Within PET-OMat-S (machine-learned potential), Ag6Au2BiPb6Sb [Amm2] (remark: doubtful: the cell and its end members may not have kept one structure) is found to have a ΔH_mix relative to Ag3Pb3AuSb (Pmm2) and Ag3Pb3AuBi (Pmm2) of 1.040 meV atom⁻¹. A slab cut parallel to the (110) plane of N2OSi2 (thickness ~14 Å, Sb replacing the outermost N atoms) was studied in DFT-LDA, where its computed lowest direct band-gap energy E_dir equals 1.760 eV. Within PET-OMat-S (machine-learned potential), neutral antisite zinc on the palladium sublattice (ZnPd) (site 1 of 2) in HgPd6Zn [P-6m2] (supercell size: 24 atoms, reference: pure elements) is found to have a defect formation energy of -0.95 eV. A sheet of As4SeS5 was studied in GGA-PBEsol, where its valence band maximum below the vacuum level equals 5.62 eV. Within rSCAN, a two-dimensional (2D) nanosheet of TaTe2 [P6_3/mmc] (3-layer) is found to have a work function φ of 5.15 eV. Within PET-OMat-S (machine-learned potential), a neutral cobalt-site vacancy (VCo) in CoS2 [Pa-3] (supercell of 24 atoms, under cobalt-rich conditions) is found to have a defect formation energy of 0.72 eV. Within MACE-MPA-0 (machine-learned potential), Fe3NiPdPt [Amm2] is found to have an average volume per atom of 13.3 Å³/atom. Within GGA-PBE, ZrO2 [Pca21] is found to have an average volume per atom of 11.6 Å³/atom. Experimentally, ZrO2 (Pca21) has a volume of 11.28 Å³/atom (diffraction). A (100)-oriented surface of monoclinic GaInO3 [C2/m] (t_film = 12.7 Å) was studied in TPSS, where its valence band maximum below the vacuum level equals 6.69 eV. Within vdW-DF-C09, the (0001) surface of 4H-Ge [P63/mmc] (19.7 Å film, hydrogen-capped) is found to have an EA of 4.07 eV. Within r²SCAN+rVV10, a (100)-oriented surface of orthorhombic B2Ru (t_film = 5.7 Å) (remark: doubtful: it includes the strain energy of another functional's geometry) is found to have a surface energy of 2.96 J m-2. Within optB88-vdW, Pt substituting for Rh (next to 6 Al and 3 Th) in ThRhAl [P31m] (1 in 9) is found to have a density of electronic states g(E) within roughly 0.4 eV on either side of the Fermi level of 0.639 states/eV per atom. A (010)-oriented surface of HfO4Sn [Cmmm] (t_film = 3.5 Å) was studied in HSE, where its valence band maximum below the vacuum level equals 6.18 eV. The (10-11) surface of Ca2P [R-3m] (10.6 Å film) was studied in r²SCAN (remark: doubtful: it includes the strain energy of another functional's geometry), where its surface energy equals 0.59 J m-2. Within PBE+D3(BJ), a two-dimensional (2D) nanosheet of IMoP [P6_3mc] (1L nanosheet) is found to have an enthalpy of formation of 0.11 eV/atom. Within optB88-vdW, Hf2S6Zr [R-3] is found to have a computed VBM–CBM gap of 0.97 eV.